[GGA-PBE] Rb3NbSe4 in I-42m, at 1.5 GPa: a = 7.210 Å, c-axis length = 13.13 Å, density = 3.236 g/cm^3, average nearest-neighbor distance = 2.737 Å, minimum distance from Rb to its nearest neighbors = 3.253 Å, largest Rb–ligand distance in the first coordination shell = 3.380 Å
[GGA-PBEsol] NbAsF in Cmmm: density = 6.179 g/cm^3, average nearest-neighbor distance = 2.296 Å, a = 7.634 Å, length of lattice vector b = 9.598 Å, c-axis length = 2.741 Å, ⟨dNN⟩ (As site, 3-fold coordination) = 2.598 Å
[GGA-PBEsol] TiPtSi in F-43m: average volume per atom = 16.6 Å³/atom
[PET-OMAD-S+D3(BJ) (machine-learned potential)] rock-salt CdS in Fm-3m, started as rocksalt: average volume per atom = 19.0 Å³/atom; vs measured: CdS (F-43m): volume = 24.81 Å³/atom (diffraction)